compound & space group & system & functional & remark & result & expt. \\
\hline
Lu2ZrO5 & Cmcm & (110) surface, 7.6 Å film & rev-vdW-DF2 & doubtful: it includes the strain energy of another functional's geometry & surface energy σ 0.99 J/m² & - \\
TiV2MoO10 & P4 & neutral V vacancy, 28-atom cell, from the pure elements & HSE & doubtful: it includes the strain energy of another functional's geometry & ΔE_f 11.13 eV & - \\
CaNi3Sb2 & C2/m & - & PET-OMat-S (machine-learned potential) & - & V/N 18.9 Å^3/atom & - \\
hcp yttrium & P6_3/mmc & Ta on a lattice site, sublattice concentration 1/36 & PET-OMAD-S (machine-learned potential) & - & energy of substitution 1.43 eV & - \\
VPd5 & Cmmm & (010) slab, t_film = 17.1 Å & r²SCAN & - & calculated band gap E_g 0.00 eV & - \\
Cd4LaGd3Pd8 & Pm-3m & - & r²SCAN & - & average DOS within approximately ±0.4 eV of the Fermi level 0.511 states/eV per atom; spin polarization near E_F 3.20 %; maximum atom-resolved spin moment 6.842 μB & - \\
CsRbTe3 & Cmc2_1 & (110) slab, t_film = 6.8 Å & HSE & - & calculated smallest direct gap 1.941 eV & - \\
PbMgSnSe3 & C2 & - & HSE & - & calculated band gap E_g 0.76 eV & - \\
Ru7IrSi8 & Fmmm & neutral Si-site vacancy (next to 2 Ir and 6 Ru), 32 atoms per supercell, pure elements as reference & r²SCAN & - & ΔE_f -0.51 eV & - \\
La6GeTe5 & C2/m & (010) slab, t_film = 13.5 Å & r2SCAN+rVV10 & - & average DOS within approximately ±0.2 eV of the Fermi level 0.610 states/eV per atom & - \\
lithium aluminum selenide & I-42d & (110) slab, t_film = 4.1 Å & HSEsol & - & calculated smallest direct gap 4.181 eV & bulk LiAlSe2 (Pna21): band gap 3.6 eV (powder, optical band gap) \\
CdHg4SSe4 & Imm2 & (010) slab, t_film = 6.5 Å & r2SCAN+D4 & - & electron affinity 4.59 eV & - \\
Sc2Ti2Ge2N & I4/mmm & (100) slab, t_film = 10.0 Å & HSE & - & calculated band gap E_g 0.00 eV & - \\
MnNi3Ga2 & P-3m1 & (10-10) slab, t_film = 14.0 Å & r²SCAN & - & magnetic moment per atom 0.75 Bohr magnetons per atom & - \\
GaSi3C3N & Pm & In substituting for Ga, 1 in 4 & LDA & - & calculated maximum gap around the Fermi energy 2.490 eV; calculated electronic gap between occupied and empty levels 2.490 eV & - \\
Li2CaBr4 & C2/m & - & GGA-PBEsol & - & E_f -1.88 eV atom⁻¹ & - \\
Mg2Cd3Te5 & R3m & (11-20) slab, t_film = 6.9 Å & r²SCAN & - & electron affinity 3.42 eV & - \\
VSn & P6/mmm & (10-11) slab, t_film = 7.6 Å & SCAN+rVV10 & doubtful: it includes the strain energy of another functional's geometry & surface energy σ 2.00 J/m² & - \\
Ba3Zr2TaO9 & P-3m1 & F-on-O substitution (next to 2 Zr), sublattice concentration 1/18 & r2SCAN+rVV10 & - & average DOS within approximately ±0.4 eV of the Fermi level 0.220 states/eV per atom & - \\
Pt3AuZn4 & P4/mmm & Fe-on-Pt substitution (site 2 of 2), sublattice concentration 1/12 & SevenNet-0 (machine-learned potential) & - & energy of substitution 1.26 eV & - \\
trinickel boride & P1 & Fe-on-Ni substitution (next to 3 B and 10 Ni), sublattice concentration 1/24 & HSE & doubtful: it includes the strain energy of another functional's geometry & energy of substitution -1.65 eV & - \\
As2OSeS & C2/m & - & DSH & - & calculated band gap E_g 1.84 eV & - \\
cubic dizirconium carbide & Fd-3m & (001) slab, t_film = 4.7 Å & GGA-PBEsol & - & surface energy σ 1.87 J/m² & - \\
NiAs-type magnesium telluride & P6_3/mmc & (11-20) slab, t_film = 6.3 Å & revTPSS & - & E_vac − E_VBM 5.48 eV & - \\